Calculated properties

Compound; Space group; Case; Functional; Remark; Result; lab value
Ce-Ga compound Ce3Ga; #221; 1 GPa; MACE-MPA-0 (machine-learned potential); without LO-TO splitting; top optical phonon 111 cm⁻¹; -
WMoTe4; P21/m; +2.4% biaxial strain in the (001) plane; rVV10; doubtful; energy relative to the unstrained cell 11.68 meV/atom; -
CaMgCl4; C2/m; -; PBE+D3; -; volume 25 Å³ per atom; -
InB7N8; Cm; -; r2SCAN+D3(BJ); -; "density 2.819 g/cm³; mean distance to the nearest neighbour 1.488 Å; lattice constant a 16.32 Å; lattice constant b 2.531 Å; lattice constant c 8.687 Å; β of the conventional cell 96.58 °"; -
tungsten niobium telluride (WNbTe4); -; two-dimensional structure, +1% equibiaxial in-plane strain; CHGNet 0.3.0 (machine-learned potential); -; "energy relative to the unstrained cell 0.652 meV/atom; mean in-plane stress, positive in tension 0.189 N/m"; -
Ga2AlAs3; P3m1; +3% biaxial strain in the (0001) plane, other dimensions held; DFT (PBEsol); without LO-TO splitting; top optical phonon 346 cm⁻¹; -
rubidium chromium oxide (Rb3Cr5O9); #157; -; r2SCAN meta-GGA; -; largest spin moment on one atom 3.070 μB; -
europium tungsten carbide (Eu3WC7); #63; -; PBE+U; -; largest spin moment on one atom 6.740 μB; -
Mn-Pt-Cu-Al compound Mn3PtCu2Al6; #10; 4.5 GPa; DFT (PBE); -; volume 13 Å³ per atom; -
aluminum yttrium oxide (AlYO3); #156; 2 GPa; vdW-DF-cx; -; calculated smallest direct gap 3.163 eV; -
TiSiC2; #156; P3m1-ordered, unlike-pair fraction 25%; DFT (PBEsol); -; "density 3.586 g/cm³; mean distance to the nearest neighbour 1.932 Å; lattice constant a 3.187 Å; lattice constant c 21.05 Å"; -
indium gallium copper oxide (InGaCuO4); #160; -1.5% [11-20] uniaxial strain; DFT (PBE); -; "density of states within about 0.2 eV of the Fermi level 0.318 states/eV per atom; spin polarisation near the Fermi level -86.90 %; largest spin moment on one atom 0.617 μB; energy relative to the unstrained cell 0.938 meV/atom; uniaxial stress, positive in tension -1.544 GPa"; -
Zn4GaAl7; R3m; -; DFT (PBEsol); -; "density 4.124 g/cm³; mean distance to the nearest neighbour 2.568 Å; lattice constant a 4.198 Å; lattice constant c 41.16 Å; mean distance from the Zn site to its 8 nearest neighbours 2.572 Å"; -
zinc tin oxide (ZnSnO3); #155; -; DFT-LDA; -; calculated band gap 0.8 eV; ZnSnO3 (R-3): optical gap = 3.7 eV (at an unstated temperature, by optical absorption)
Cs2PbSnI6; P4/m; -2% biaxial strain in the (001) plane; DFT (PBE); -; calculated band gap 0.6 eV; Cs2PbSnI6 (alloy, Pnma): band gap = 1.35 eV (film, optical absorption onset)
Sb2AsPO10; #5; -; PET-OMAD-S (machine-learned potential); -; volume 13 Å³ per atom; -